Calculated properties

Crystal  Space group  System  Theory  Result  experimental value
Co4Ti5W  No. 123  at a pressure of 5 GPa  r²SCAN  cell length a 3.006 angstrom; unit-cell edge length c 14.60 angstrom; calculated density 8.290 g/cm³; mean nearest-neighbour distance 2.561 angstrom; smallest first-neighbour distance of titanium 2.521 angstrom; maximum first-shell bond length around titanium 3.201 angstrom  -
Co3FePt  No. 11  at a pressure of 4 GPa  r²SCAN  cell length a 5.720 angstrom; unit cell dimension b 3.612 angstrom; unit-cell edge length c 5.748 angstrom; calculated density 11.96 g/cm³; mean nearest-neighbour distance 2.455 angstrom; smallest first-neighbour distance of cobalt 2.428 angstrom  -
In2PbMnCl6  R-3  -  r²SCAN  cell length a 7.630 angstrom; unit-cell edge length c 17.32 angstrom; calculated density 4.019 g/cm³; mean nearest-neighbour distance 2.690 angstrom  -
wurtzite LiBr  P63mc  at 1.5 GPa  GGA-PBEsol  cell length a 4.056 angstrom; unit-cell edge length c 6.460 angstrom; calculated density 3.134 g/cm³; mean nearest-neighbour distance 2.462 angstrom; smallest first-neighbour distance of bromine 2.462 angstrom; maximum first-shell bond length around bromine 2.470 angstrom  LiBr (Fm-3m) at ambient pressure: density 3464 kg/m³ (298 K)
C3HBrTe3  No. 14  at a pressure of 4 GPa  r2SCAN+D3(BJ)  cell length a 3.947 angstrom; unit cell dimension b 11.15 angstrom; unit-cell edge length c 14.43 angstrom; calculated density 5.233 g/cm³; mean nearest-neighbour distance 1.696 angstrom; mean radius of the first coordination shell around the bromine site 1.918 angstrom  -
Li2MgS3SeZr  No. 6  -  GGA-PBEsol  cell length a 6.386 angstrom; unit cell dimension b 3.712 angstrom; unit-cell edge length c 6.429 angstrom; calculated density 3.512 g/cm³; mean nearest-neighbour distance 2.559 angstrom; β angle of the conventional unit cell 109.1 degrees  -
O7PbTi3  No. 11  under uniaxial strain of -3% in the [100] direction  r²SCAN  cell length a 6.412 angstrom; unit cell dimension b 3.848 angstrom; unit-cell edge length c 10.83 angstrom; calculated density 5.803 g/cm³; mean nearest-neighbour distance 1.914 angstrom; smallest first-neighbour distance of oxygen 1.755 angstrom  unstrained O7PbTi3 (monoclinic, P21/m): density 5790 kg/m³, or 5.79 g/cm³
NO2SrTa  No. 46  -3% (001) biaxial strain  HSE06  cell length a 5.539 angstrom; unit cell dimension b 5.564 angstrom; unit-cell edge length c 8.197 angstrom; calculated density 8.271 g/cm³; mean nearest-neighbour distance 2.070 angstrom; smallest first-neighbour distance of strontium 2.519 angstrom  -
ScAl2CNO  R-3m  -  r²SCAN  cell length a 3.228 angstrom; unit-cell edge length c 44.42 angstrom; calculated density 3.502 g/cm³; mean nearest-neighbour distance 1.968 angstrom  -
ordered GaSb0.5As0.5  No. 8  -  r²SCAN  cell length a 7.211 angstrom; unit cell dimension b 4.162 angstrom; unit-cell edge length c 6.877 angstrom; calculated density 5.409 g/cm³; mean nearest-neighbour distance 2.513 angstrom  -
FeGaMn6N2  No. 225  -  GGA-PBEsol  cell length a 7.346 angstrom; calculated density 8.098 g/cm³; mean nearest-neighbour distance 1.989 angstrom  -
CuSr  No. 166  -  r²SCAN  cell length a 4.292 angstrom; unit-cell edge length c 23.46 angstrom; calculated density 4.024 g/cm³; mean nearest-neighbour distance 2.834 angstrom; smallest first-neighbour distance of strontium 3.190 angstrom; maximum first-shell bond length around strontium 3.196 angstrom  -
Co3Rh2  No. 139  at a pressure of 4 GPa  GGA-PBEsol  cell length a 2.585 angstrom; unit-cell edge length c 17.28 angstrom; calculated density 11.00 g/cm³; mean nearest-neighbour distance 2.469 angstrom; smallest first-neighbour distance of rhodium 2.553 angstrom; maximum first-shell bond length around rhodium 2.656 angstrom  -
B20 MnSi  P213  at 5 GPa  GGA-PBEsol  cell length a 4.439 angstrom; calculated density 6.306 g/cm³; mean nearest-neighbour distance 2.246 angstrom; smallest first-neighbour distance of manganese 2.246 angstrom; maximum first-shell bond length around manganese 2.723 angstrom; relative change in volume ΔV/V0 -2.160 %  MnSi (P213) at ambient pressure: density 5.9 g/cm³ (given as specific gravity); MnSi (cubic, P213) at ambient pressure: a = 4.557 Å
BeTe2Zn  No. 6  -  r²SCAN  cell length a 6.846 angstrom; unit cell dimension b 8.300 angstrom; unit-cell edge length c 7.184 angstrom; calculated density 5.363 g/cm³; mean nearest-neighbour distance 2.498 angstrom; β angle of the conventional unit cell 90.01 degrees  -
Cl2F6Fe  No. 148  -  r2SCAN+D3(BJ)  cell length a 7.236 angstrom; unit-cell edge length c 8.767 angstrom; calculated density 3.017 g/cm³; mean nearest-neighbour distance 1.790 angstrom; smallest first-neighbour distance of chlorine 1.894 angstrom; maximum first-shell bond length around chlorine 1.894 angstrom  -
CoFe3Si4  No. 146  -  GGA-PBEsol  cell length a 6.222 angstrom; unit-cell edge length c 7.647 angstrom; calculated density 6.584 g/cm³; mean nearest-neighbour distance 2.266 angstrom  -
C4HfMoTi2  No. 12  +1.5% (001) biaxial strain  r²SCAN  cell length a 10.48 angstrom; unit cell dimension b 3.167 angstrom; unit-cell edge length c 5.364 angstrom; calculated density 7.926 g/cm³; mean nearest-neighbour distance 2.177 angstrom; smallest first-neighbour distance of molybdenum 2.192 angstrom  -
Co3Pd  No. 59  -  r²SCAN  cell length a 4.112 angstrom; unit cell dimension b 5.146 angstrom; unit-cell edge length c 4.496 angstrom; calculated density 9.889 g/cm³; mean nearest-neighbour distance 2.478 angstrom  -
GeO8Pb5  No. 2  +2% (001) biaxial strain  r2SCAN+rVV10  cell length a 5.333 angstrom; unit cell dimension b 5.567 angstrom; unit-cell edge length c 7.850 angstrom; calculated density 9.057 g/cm³; mean nearest-neighbour distance 2.050 angstrom; smallest first-neighbour distance of lead 2.109 angstrom  -
Ti3MoC3N  R3m  -0.75% biaxial strain in the (10-10) plane  r²SCAN  cell length a 3.047 angstrom; unit-cell edge length c 29.69 angstrom; calculated density 6.079 g/cm³; mean nearest-neighbour distance 2.133 angstrom; smallest first-neighbour distance of carbon 2.112 angstrom; maximum first-shell bond length around carbon 2.168 angstrom  -
Eu3HgSTe3  No. 160  +2% (11-20) biaxial strain  GGA-PBEsol  cell length a 4.382 angstrom; unit-cell edge length c 44.07 angstrom; calculated density 7.425 g/cm³; mean nearest-neighbour distance 3.036 angstrom; smallest first-neighbour distance of mercury 3.029 angstrom; maximum first-shell bond length around mercury 3.236 angstrom  -
MoP2  No. 36  under uniaxial strain of +0.75% in the [100] direction  r²SCAN  cell length a 3.186 angstrom; unit cell dimension b 11.18 angstrom; unit-cell edge length c 4.991 angstrom; calculated density 5.897 g/cm³; mean nearest-neighbour distance 2.268 angstrom; smallest first-neighbour distance of phosphorus 2.159 angstrom  MoP2 (Cmc21): a = 3.145, b = 11.184, c = 4.984 Å (X-ray powder diffraction, on the paper's own axes)
AlInS3  No. 194  -  GGA-PBEsol  cell length a 3.937 angstrom; unit-cell edge length c 15.21 angstrom; calculated density 3.872 g/cm³; mean nearest-neighbour distance 2.415 angstrom; smallest first-neighbour distance of sulfur 2.273 angstrom; maximum first-shell bond length around sulfur 2.649 angstrom  -
Cu5Sn  No. 65  at a pressure of 16 GPa  r²SCAN  cell length a 3.715 angstrom; unit cell dimension b 10.48 angstrom; unit-cell edge length c 3.704 angstrom; calculated density 10.05 g/cm³; mean nearest-neighbour distance 2.493 angstrom; smallest first-neighbour distance of tin 2.593 angstrom  -
Cs2InBr4Cl  I4mm  -  r²SCAN  cell length a 7.968 angstrom; unit-cell edge length c 10.26 angstrom; calculated density 3.752 g/cm³; mean nearest-neighbour distance 2.867 angstrom  -
Zr5Se6Te4  P-3m1  -  r2SCAN+rVV10  cell length a 3.858 angstrom; unit-cell edge length c 32.23 angstrom; calculated density 5.757 g/cm³; mean nearest-neighbour distance 2.762 angstrom; smallest first-neighbour distance of selenium 2.677 angstrom; maximum first-shell bond length around selenium 2.709 angstrom  -
NiPdZn10  No. 44  under uniaxial strain of +1.5% in the [010] direction  r²SCAN  cell length a 8.104 angstrom; unit cell dimension b 8.645 angstrom; unit-cell edge length c 4.642 angstrom; calculated density 8.363 g/cm³; mean nearest-neighbour distance 2.619 angstrom; smallest first-neighbour distance of zinc 2.609 angstrom  -
Ba2CaO6Ta  No. 12  -1% (001) biaxial strain  r²SCAN  cell length a 10.31 angstrom; unit cell dimension b 5.944 angstrom; unit-cell edge length c 6.069 angstrom; calculated density 6.434 g/cm³; mean nearest-neighbour distance 2.167 angstrom; smallest first-neighbour distance of tantalum 1.986 angstrom  -
ferroelectric LiNbO3  R3c  -  GGA-PBEsol  cell length a 5.133 angstrom; unit-cell edge length c 13.81 angstrom; calculated density 4.673 g/cm³; mean nearest-neighbour distance 1.917 angstrom  a = 5.15, c = 13.864 Å (single crystal, 298 K, congruent composition), density 4.64 g/cm³ (trigonal 3m, single crystal)
Cl2ORu  No. 71  at a pressure of 4 GPa  r2SCAN+D3(BJ)  cell length a 3.521 angstrom; unit cell dimension b 3.627 angstrom; unit-cell edge length c 10.45 angstrom; calculated density 4.678 g/cm³; mean nearest-neighbour distance 2.092 angstrom; smallest first-neighbour distance of oxygen 1.813 angstrom  Cl2ORu (Immm): a = 3.52 Å (on the paper's own axes)
1T-PtS2  -  -  HSE06+D3  cell length a 3.534 angstrom; unit-cell edge length c 5.121 angstrom; calculated density 7.771 g/cm³; mean nearest-neighbour distance 2.371 angstrom; smallest first-neighbour distance of sulfur 2.371 angstrom; maximum first-shell bond length around sulfur 2.371 angstrom  a = 3.537 Å (CdI2 type), density 7.66 g/cm³ (hexagonal, powder)